Calculated properties

compound	symmetry	system	observed	theory	remark	volume [Å³/atom]
Al4B4N4As3P	P-6m2	+4.5% biaxial strain in the (0001) plane	-	PBE+D3(BJ)	-	15.9
FeLiS2	#164	-	-	DFT (PBEsol)	-	13.9
TaLi2SbO6	#146	-	-	PET-OMat-S+D3(BJ) (machine-learned potential)	-	10.5
Sn3GeO4	Cm	-	-	DFT-LDA	doubtful: the cell's symmetry or starting geometry may have kept it from a lower structure	16.0
AlInSb2	#160	-3% uniaxial strain along [0001]	-	SevenNet-0+D3(BJ) (machine-learned potential)	-	31.7
TiSiN2O	#9	+2.4% biaxial strain in the (010) plane	-	MACE-MPA-0 (machine-learned potential)	-	13.9
NaI	#225	-1.5% uniaxial strain along [111]	unstrained NaI (Fm-3m): volume 33.90 Å³/atom (diffraction)	DFT (PBEsol)	-	32.6
SnMnO3	#161	-1.5% biaxial strain in the (0001) plane	unstrained SnMnO3 (R-3): volume 12.02 Å³/atom (diffraction)	PET-OMat-S (machine-learned potential)	-	12.1
Sn2NiAg5	#25	-2% uniaxial strain along [100]	-	DFT-LDA	-	16.6
Re3B	#63	-0.5% biaxial strain in the (001) plane	unstrained Re3B (Cmcm): volume 12.21 Å³/atom (diffraction)	r2SCAN meta-GGA	-	12.3
Cu4Na2S3	#12	-	volume 16.50 Å³/atom (diffraction)	DFT (PBEsol)	-	16.0
SnCdPbH2	#156	-	-	vdW-DF-cx	-	18.9